Computed values

HfTa2W2C5 (Imm2); TPSS (remark: doubtful: it includes the strain energy of another functional's geometry); formation energy -0.45 eV/atom
Ti3InN4 (Pm-3m); SevenNet-l3i5 (machine-learned potential); longitudinal speed of sound in a polycrystal 8.372 km/s; transverse speed of sound in a polycrystal 4.331 km/s; elastic Debye temperature 659.0 K
Sn3S5Se (P3m1), -1.5% biaxial strain in the (0001) plane; PBE+D3(BJ); lattice constant a 3.640 Å; lattice constant c 17.74 Å; density 4.855 g/cm³; mean distance to the nearest neighbour 2.587 Å; shortest distance from S to its first shell of neighbours 2.574 Å; longest distance from S to its first shell of neighbours 2.579 Å
TiMoS2Se2 (P3m1), -0.5% [1-100] uniaxial strain; vdW-DF-cx (remark: doubtful); density of states within about 0.2 eV of the Fermi level 0.212 states/eV per atom
C (Fd-3m); AM05; calculated smallest direct gap 5.545 eV [experimental value: smallest direct gap = 7.4 eV (diamond, single crystal, 300 K, type IIa, optical)]
SnPtS4 (C2/m), +1% biaxial strain in the (100) plane; MACE-MPA-0+D3(BJ) (machine-learned potential); energy relative to the unstrained cell 2.184 meV/atom; mean in-plane stress, positive in tension 1.702 GPa
Y2SSe2 (P-6m2), (0001) plane strained biaxially by +1%; DFT (PBEsol); calculated smallest direct gap 1.543 eV
BaAl2ZrO6 (P2_1/m), pressurized to 3 GPa; DFT (PBEsol); longest distance from O to its first shell of neighbours 1.869 Å; change in volume -3.716 %
Na4Au2CS (Amm2); PW91 (remark: doubtful); density of states within about 0.2 eV of the Fermi level 0.048 states/eV per atom
CoNiCuAl3 (Amm2), +1.5% shear, axes [100] and [001]; DFT (r2SCAN); mean distance to the nearest neighbour 2.451 Å; shortest distance from Ni to its first shell of neighbours 2.441 Å; longest distance from Ni to its first shell of neighbours 2.525 Å
Be3HgS2Te2 (R3m); DFT (r2SCAN); calculated smallest direct gap 1.178 eV
Al8P5As3 (Pm); SevenNet-0+D3(BJ) (machine-learned potential); shear modulus (Hill average) 31.52 GPa; Young's modulus (Hill average) 84.54 GPa
MnPtTe2 (Pmma), +2% [100] uniaxial strain; DFT (PBEsol); density of states within about 0.2 eV of the Fermi level 0.669 states/eV per atom; spin polarisation near the Fermi level -19.62 %; largest spin moment on one atom 3.221 μB; energy relative to the unstrained cell 2.443 meV/atom; uniaxial stress, positive in tension 2.016 GPa
FeSbO4 (Cmmm), ε = +2.4% along [010], all other strain components zero; hybrid DFT (HSE06); largest spin moment on one atom 4.071 μB
HfPtSi (F-43m); DFT (r2SCAN); volume 18.7 Å³/atom [experimental value: HfPtSi (Pnma): volume = 15.91 Å³/atom (diffraction)]
InSi2TaO8 (I-4m2); DFT (PBE); density 6.062 g/cm³; mean distance to the nearest neighbour 1.729 Å; lattice constant a 6.602 Å; lattice constant c 6.032 Å; mean distance from the In site to its 8 nearest neighbours 2.257 Å
Cs2CrCl4 (I4/mmm); SevenNet-l3i5 (machine-learned potential); volume 32.5 Å³/atom
Cs5RbBr6 (P2/m); DFT (PBE); formation energy -1.84 eV/atom
SrPbTi2O6 (I-42m), (001) plane strained biaxially by +4.5%; DFT (PBEsol); energy relative to the unstrained cell 43.96 meV/atom; mean in-plane stress, positive in tension 12.72 GPa
CsS2 (I4/mmm); DFT (LDA); density of states within about 0.2 eV of the Fermi level 1.189 states/eV per atom; mean Fermi velocity 2.443 10⁵ m/s
CuZn4 (C2/m), +1% [100] uniaxial strain; MACE-MPA-0 (machine-learned potential); energy relative to the unstrained cell 0.367 meV/atom; uniaxial stress, positive in tension 0.865 GPa
ScInGa2Se6 (P-3m1); DFT (PBE); volume 25.7 Å³/atom
CuZn3O4 (C2/m); DFT (LDA); volume 9.4 Å³/atom
VSn3S8, ultrathin sheet, +0.75% in-plane biaxial strain; DFT (PBEsol) (remark: doubtful: the cells may be in different spin or electronic states, so their differences needn't come from the stated change); density of states within about 0.2 eV of the Fermi level 0.324 states/eV per atom; spin polarisation near the Fermi level 92.36 %; largest spin moment on one atom 0.781 μB; energy relative to the unstrained cell -5.074 meV/atom
CrOBr, ultrathin sheet, -1.5% in-plane biaxial strain; PBE+U; magnetic moment 1.00 μB/atom
Al5P4As (I-4), -3% biaxial strain in the (001) plane, other dimensions held; GFN1-xTB (tight binding); energy relative to the unstrained cell 20.26 meV/atom; mean in-plane stress, positive in tension -5.423 GPa
Cu3Hg3P4 (P-43m); PBE+D3(BJ); density of states within about 0.2 eV of the Fermi level 0.651 states/eV per atom
L12 Pt3Pb (Pm-3m); DFT (PBEsol); lowest optical phonon at the zone centre (negative if imaginary) 84.92 cm⁻¹
ZnAl (Fd-3m), in the unit cell of LiAl; rev-vdW-DF2; mean Fermi velocity 13.54 10⁵ m/s
ZnSiPAs (R3m), -3% biaxial strain in the (0001) plane, other dimensions held; DFT (PBE); density of states at the Fermi level 0.316 states/eV per atom; mean Fermi velocity 4.740 10⁵ m/s; energy relative to the unstrained cell 20.75 meV/atom; mean in-plane stress, positive in tension -5.450 GPa
Gd3Cu8Al (P63/mmc); PBE+U; largest spin moment on one atom 7.000 μB
Si2GeP4 (P2_1/m); PBE+D3; calculated band gap 0.00 eV